Computed values

| Compound | Symmetry | Case | Theory | Remark | Result | experimental value |
|---|---|---|---|---|---|---|
| Sn7S2Se2Te3 | R-3m, rhombohedral | - | HSE12 | - | theoretical band gap 0.00 eV | - |
| V2Al | I4/mmm, tetragonal | - | PBEsol+DMFT | - | largest lasting moment of a d shell in the paramagnet 0.278 μB; largest instantaneous moment of a d shell 1.910 μB; mass enhancement of the quasiparticles 1.348 | - |
| In4N2PSb | P3m1, trigonal | -3% biaxial strain in the (0001) plane, other dimensions held | DFT-r2SCAN | - | lowest optical phonon at the zone centre (negative if imaginary) 17.37 cm⁻¹ | - |
| SrMgCuZn | R3m, rhombohedral | - | DFT-r2SCAN | - | formation energy -0.12 eV per atom | - |
| dolomite-type SrMgC2O6 | - | +1% biaxial strain in the (0001) plane | DFT-PBEsol | - | lowest optical phonon at the zone centre (negative if imaginary) 89.23 cm⁻¹; mean electronic relative permittivity 2.771; long-wavelength refractive index (mean over directions) 1.665; birefringence (extraordinary less ordinary index) -0.188 | - |
| Ca2In3GaTe8 | Pm, monoclinic | +1.2% biaxial strain in the (010) plane | DFT-r2SCAN | - | theoretical band gap 1.04 eV | - |
| Sc2O2S | P-3m1 | -1.5% uniaxial strain along [0001] | N12 | - | energy relative to the unstrained cell 1.976 meV/atom; uniaxial stress, positive in tension -2.930 GPa | - |
| AlB3N4 | P-43m, cubic | -1.5% uniaxial strain along [110], other dimensions held | PET-OMAD-S+D3(BJ) (machine-learned potential) | - | energy relative to the unstrained cell 3.246 meV/atom; uniaxial stress, positive in tension -10.40 GPa | - |
| HfPdGa | P-6m2 | - | DFT-PBEsol | - | bulk modulus 151 GPa | - |
| Zr2ScAl9 | P-3m1, trigonal | - | DFT-r2SCAN | - | longitudinal speed of sound in a polycrystal 7.262 km/s; transverse speed of sound in a polycrystal 4.335 km/s; elastic Debye temperature 555.4 K | - |
| CsScSe2 | R3m, rhombohedral | - | N12 | - | volume 28.4 Å³ per atom | - |
| LaNiSi | I41md, tetragonal | - | DFT-r2SCAN | - | density 6.115 g/cm³; mean distance to the nearest neighbour 2.597 Å; lattice constant a 4.192 Å; lattice constant c 13.95 Å; mean distance from the Ni site to its 3 nearest neighbours 2.373 Å | a = 4.178, c = 14.066 Å (powder XRD) |
| PbRuTeO6 | P312, trigonal | -1% biaxial strain in the (0001) plane | DFT-HSE06 | - | lattice constant a 5.182 Å; lattice constant c 5.475 Å; density 6.938 g/cm³; mean distance to the nearest neighbour 2.004 Å; shortest distance from Te to its first shell of neighbours 1.927 Å; longest distance from Te to its first shell of neighbours 1.927 Å | - |
| rutile VO2 | - | - | PET-OMat-S (machine-learned potential) | doubtful: it relaxed to a cell whose proportions differ from the given one's by over 8% | volume 10.3 Å³ per atom | volume = 9.77 Å³/atom (diffraction) |
| Mg7ZnGe4 | P-43m, cubic | - | PBEsol+D3(BJ) | - | lowest optical phonon at the zone centre (negative if imaginary) 90.39 cm⁻¹ | - |
| SrPb2O2Cl2 | C2/m, monoclinic | - | DFT (LDA) | doubtful: it includes the strain energy of another functional's geometry | formation energy -1.93 eV per atom | - |